Bi2Se2ICl [Cm, No. 8] | r²SCAN+D3(BJ)-ATM | volume per atom 33.3 Å^3/atom
Fr2AgScBr2Cl4 [I4/mmm, No. 139] | r²SCAN | unit cell dimension a 7.535 Å | lattice parameter c 10.90 Å | density 4.833 g/cm^3 | nearest-neighbor distance averaged over all atoms 2.814 Å
Mg3Y3PtSi2 [P-62m, No. 189] | r²SCAN | volume per atom 21.4 Å^3/atom
CrNiSe2 [P-31m, No. 162], in the TiCrSe2 lattice | PBEsol+SOC | average DOS within approximately ±0.4 eV of the Fermi level 0.674 states/eV per atom | highest spin magnetic moment among all atomic sites 3.209 μB | max. abs. orbital moment on a single atom 0.029 μB
AgAlTeSe [I212121] | BLYP (remark: doubtful) | direction-averaged optical dielectric constant 7.644 | static refractive index n(0) averaged over directions 2.765
Rb4AuCl3 [Pm-3m, No. 221] | PET-MAD-S 1.6 (machine-learned potential) (remark: without LO-TO splitting) | maximum zone-center phonon frequency (no LO-TO splitting) 117 cm⁻¹
InN [F-43m] | SevenNet-l3i5 (machine-learned potential) | volume per atom 16.2 Å^3/atom; vs experiment: InN (P63mc): volume = 15.39 Å³/atom (diffraction)
BSi2As [I-42d] | r²SCAN+SOC | volume per atom 16.2 Å^3/atom
RbNa2BN2 [I4/mmm] | r²SCAN | CBM effective mass 0.40 m0
HfTiHg [P4/nmm] | HSE06 | volume per atom 20.0 Å^3/atom
Pb6CdSTe6 [R3m, No. 160] | r²SCAN | calculated band-gap energy 0.82 eV
Al3GaS4Se2 [Cm, No. 8] | HSE06 | E_f -1.05 eV per atom
Sr2HfO4 [Pbam, No. 55] | HSE06+BSE | 589 nm refractive index with excitonic contributions included 1.978
V6AlSn [Amm2, No. 38] | LDA | average DOS within approximately ±0.2 eV of the Fermi level 0.851 states/eV per atom
nickel monogermanide [Pmmn, No. 59], in the NiSi lattice | PBEsol (remark: without LO-TO splitting) | maximum zone-center phonon frequency (no LO-TO splitting) 335 cm⁻¹
Au4In7Cu [P-43m, No. 215] | r²SCAN | volume per atom 22.6 Å^3/atom
TaNb3N4O4 [Cm] | HSE06 | calculated band-gap energy 2.82 eV
W3MoN4 [P-6m2] | LAK | calculated band-gap energy 0.00 eV
Rb2HfCl2I4 [C2/m] | HSE06 | calculated lowest direct bandgap 3.425 eV | hole eff. mass (directional harmonic avg.) 1.337 m0
Bi4Te4SeS [P2/m] | r²SCAN | CBM effective mass 0.11 m0
Cs4ClBr3 [Pm-3m], on the lattice of Fr4ClBr3 | optB88-vdW | calculated lowest direct bandgap 4.195 eV
HgZnTe2 [P3m1, No. 156] | Stillinger-Weber (force field) | volume per atom 30.9 Å^3/atom
Ba4BiAs3O10 [P1, No. 1] | r²SCAN | hole eff. mass (directional harmonic avg.) 3.357 m0 | Hill shear modulus 19.48 GPa | E_VRH 51.15 GPa | Hill-averaged Poisson ratio 0.313 | isotropic aggregate V_P 3.471 km/s
MgGaAlSeS2Te [P1], +0.8% biaxial strain in the (001) plane | r²SCAN | volume per atom 25.7 Å^3/atom
Cs2Cd2BrCl5 [Cm, No. 8] | r²SCAN | CBM effective mass 0.43 m0
CaAuCu [Imm2, No. 44] | HSE03 | average DOS within approximately ±0.2 eV of the Fermi level 0.331 states/eV per atom
NiCu2Al [F-43m, No. 216] | r²SCAN+rVV10 | volume per atom 11.5 Å^3/atom
ScCo2Zr [Fm-3m] | HSE03 | wavenumber of the lowest-lying optical phonon at the Brillouin zone centre (negative if imaginary) 177.4 cm⁻¹
Ba3SSe2 [P-3m1] | MACE-MPA-0+D3(BJ) (machine-learned potential) (remark: without LO-TO splitting) | maximum zone-center phonon frequency (no LO-TO splitting) 214 cm⁻¹
CuHg2GaTe3S [Cm, No. 8] | HSEsol | CBM effective mass 0.06 m0
Ba2PbF6 [Immm] | LDA (VWN) | hole eff. mass (directional harmonic avg.) 3.160 m0
CsLi2TeBr [I4mm] | LDA (VWN) | calculated lowest direct bandgap 2.450 eV